{"formula": "ordered Ge₀.₅Si₀.₅O₂", "sg": "P-42₁m, #113", "xc": "RPBE", "calculated min. direct gap [eV]": 3.067}
{"formula": "MgGeSn₂O₆", "sg": "R3, #146", "xc": "GGA-PBE", "density ρ [g/cm3]": 5.628, "mean nearest-neighbour (NN) spacing [Å]": 2.095, "unit-cell edge length a [Å]": 5.452, "lattice parameter c [Å]": 14.79}
{"formula": "CuBi₂O₆", "sg": "P4₂/mnm, #136", "xc": "SevenNet-l3i5 (machine-learned potential)", "B0 [GPa]": 121}
{"formula": "CsLaTi₂S₆", "sg": "P-6m2, #187", "case": "in the CsLaTi₂Se₆ lattice", "xc": "GGA-PBE", "calculated band gap [eV]": 0.00}
{"formula": "ordered GaSb₀.₇₅P₀.₂₅", "sg": "P-43m, #215", "xc": "r²SCAN", "unit-cell edge length a [Å]": 5.965, "density ρ [g/cm3]": 5.282, "mean nearest-neighbour (NN) spacing [Å]": 2.513}
{"formula": "cubic CsO₄Cl", "xc": "RPBE", "average volume per atom [Å³ per atom]": 25.3, "expt.": "volume 21.01 Å³/atom (diffraction)"}
{"formula": "PbTi₂SiO₈", "sg": "P3m1, #156", "case": "at 2 gigapascals", "xc": "GGA-PBEsol", "electron effective mass [m_e]": 0.81}
{"formula": "SiIrGe", "sg": "P63/mmc", "xc": "PET-MAD-S 1.6 (machine-learned potential)", "heat of formation [eV per atom]": 0.58}
{"formula": "CdZn2O3", "sg": "Imm2", "case": "-0.75% biaxial strain in the (001) plane", "xc": "PET-MAD-S 1.6 (machine-learned potential)", "frequency of the lowest Γ-point optical mode (negative values denote imaginary frequencies) [cm⁻¹]": 76.60}
{"formula": "BiSbSeTe2", "sg": "C2/m", "case": "+1.5% biaxial strain in the (100) plane", "xc": "PBE+D3", "average volume per atom [Å³ per atom]": 32.9}
{"formula": "ZnO", "sg": "F-43m, #216", "xc": "MACE-MPA-0+D3(BJ) (machine-learned potential)", "heat of formation [eV per atom]": -1.57, "expt.": "ZnO (P63mc): formation enthalpy -348.28 kJ/mol (298.15 K)"}
{"formula": "Fe₅Pt₃Ni₂", "sg": "P2/m, #10", "xc": "r²SCAN", "average DOS within approximately ±0.2 eV of the Fermi level [states/eV per atom]": 0.503, "DOS spin polarization near EF [%]": -45.42, "largest atomic spin magnetic moment [μ_B]": 3.042}